Compound, Symmetry, System, Theory, Remark, Result, measured
C20H17ClN2O4, P1, at 2 GPa, rVV10, -, V/N 8.8 Å³/atom, "C20H17ClN2O4 (P1) at ambient pressure: volume = 10.29 Å³/atom (296 K, diffraction)"
lanthanum scandium telluride (La2ScTe), "R-3m, rhombohedral", -, DFT (PBEsol), -, compression modulus 40 GPa, -
urea phase IV (CH4N2O), -, -, optB88-vdW, -, electron effective mass m* 1.02 m_0, -
CoPdZrSi2, C2, -, DFT (PBEsol), -, formation energy from the elements -0.85 eV per atom, -
nickel germanide (NiGe4), "P3121, trigonal", +2% (0001) biaxial strain, WC, -, electronic DOS in a window of about ±0.4 eV centered on the Fermi energy 0.385 states/eV per atom, -
FeMn3B3C, "Pm, monoclinic", -, TASK, -, net magnetic moment μ 1.20 μB/atom, -
PtCu3Al, Imm2, -, PBEsol+SOC, -, electronic DOS in a window of about ±0.2 eV centered on the Fermi energy 0.312 states/eV per atom, -
intermetallic Pt5LiAg2, "I4/mmm, tetragonal", -1.5% (001) biaxial strain, PET-MAD-S 1.6 (machine-learned potential), -, "strain energy 4.253 meV per atom; average in-plane normal stress (+ tensile, − compressive) -3.085 GPa", -
SrCoSb, P63/mmc, -, SevenNet-0 (machine-learned potential), without LO-TO splitting, maximum zone-center phonon frequency (no LO-TO splitting) 195 1/cm, -
barium cadmium titanium selenide (BaCdTiSe4), "P21/m, monoclinic", -, DFT (r2SCAN), -, directionally averaged hole effective mass (harmonic mean) 1.111 m_0, -
calcium platinum silicide (CaPt3Si2), "P6/mmm, hexagonal", -, DFT (r2SCAN), -, ν_VRH 0.340; v_L (polycrystal) 4.665 km/s; shear sound speed (polycrystalline) 2.296 km/s; Θ_D (elastic) 298.6 K, -
cadmium sulfide (CdS), "R3m, rhombohedral", under 4.5 GPa, r2SCAN+SOC, -, electron effective mass m* 0.16 m_0, CdS (P63mc) at ambient pressure: electron mass = 0.2 m_e (0 K)
intermetallic Co7Al, "Fm-3m, cubic", -0.8% (001) biaxial strain, DFT (r2SCAN), -, "electronic DOS in a window of about ±0.2 eV centered on the Fermi energy 0.660 states/eV per atom; spin polarization around the Fermi energy -60.94 %; largest on-site spin moment 1.874 μ_B; strain energy 0.475 meV per atom; average in-plane normal stress (+ tensile, − compressive) -1.002 GPa", -
K4Au2PBi, "Amm2, orthorhombic", under uniaxial strain of +1% in the [100] direction, DFT (PBEsol), doubtful, directionally averaged hole effective mass (harmonic mean) 1.126 m_0, -
Ga3In2P4Sb, "Cm, monoclinic", "+2.4% [010] uniaxial strain, lateral dimensions fixed", DFT (r2SCAN), -, computed band gap E_g 0.99 eV, -
intermetallic TiRhCoTl, "I-4m2, tetragonal", -, DFT (PBEsol), -, electronic DOS in a window of about ±0.4 eV centered on the Fermi energy 0.651 states/eV per atom; largest on-site spin moment 1.111 μ_B, -
intermetallic Fe7Pt, "Cmmm, orthorhombic", -2% (010) biaxial strain, PET-OMat-S (machine-learned potential), -, V/N 12.0 Å³/atom, -
SeOF2, "P21/m, monoclinic", -, HSE06+D3, -, computed smallest direct gap 5.761 eV; G_Hill 4.78 GPa; isotropic Young's modulus in the Voigt–Reuss–Hill (VRH) scheme 12.39 GPa; ν_VRH 0.296, -
palladium indium fluoride (PdIn2F5), "P4/mmm, tetragonal", -, DFT (r2SCAN), -, V/N 18.7 Å³/atom, -
tungsten nickel phosphide (WNiP), "P-62m, hexagonal", -, MACE-MPA-0 (machine-learned potential), -, V/N 12.2 Å³/atom, -
KHF2, R-3m, -, RPA@r2SCAN, doubtful: it includes the strain energy of another functional's geometry, formation energy from the elements -2.37 eV per atom, "KHF2 (tetragonal, I4/mcm): formation enthalpy = -928 kJ/mol"
tantalum niobium boride (TaNbB3), "Amm2, orthorhombic", under uniaxial strain of +1% in the [010] direction, TM, -, electronic DOS in a window of about ±0.2 eV centered on the Fermi energy 0.267 states/eV per atom, -
Li2ZnTi3O8, P213, -0.8% biaxial strain in the (001) plane, PET-MAD-S 1.6 (machine-learned potential), -, "strain energy 0.728 meV per atom; average in-plane normal stress (+ tensile, − compressive) -1.445 GPa", -
manganese titanium chloride (MnTiCl6), "R-3, rhombohedral", [11-20]–[0001] shear strain: +3.38%, MACE-MPA-0 (machine-learned potential), -, strain energy 1.589 meV per atom; shearing stress 0.625 GPa, -
Pb4MgSSe4, "I4/m, tetragonal", under 3 GPa, AM05, -, computed band gap E_g 0.71 eV, -
barium tin chloride (BaSnCl4), "P4/mmm, tetragonal", -, SCAN, -, directionally averaged hole effective mass (harmonic mean) 1.329 m_0, -
intermetallic Nb2Ni3, "I4/mmm, tetragonal", -, DFT (r2SCAN), -, electronic DOS in a window of about ±0.2 eV centered on the Fermi energy 1.173 states/eV per atom, -
Pd5InSb, P4/mmm, -, DFT-LDA, -, electronic DOS in a window of about ±0.2 eV centered on the Fermi energy 0.199 states/eV per atom, -
tantalum phosphide (TaP), "I41md, tetragonal", under uniaxial strain of -1% in the [001] direction, SCAN+rVV10, -, strain energy 1.327 meV per atom; applied uniaxial stress (σ > 0 for tension) -2.689 GPa, -
In6N2P3As, "Cm, monoclinic", -, DFT-LDA, doubtful: it includes the strain energy of another functional's geometry, formation energy from the elements -0.15 eV per atom, -
Zr2S3Se, "Pm, monoclinic", -, r2SCAN+D3(BJ), -, V/N 23.5 Å³/atom, -
zirconium titanium tantalum silicide (Zr3TiTa6Si8), "P1, triclinic", -, DFT (PBEsol), -, electronic DOS in a window of about ±0.4 eV centered on the Fermi energy 0.373 states/eV per atom, -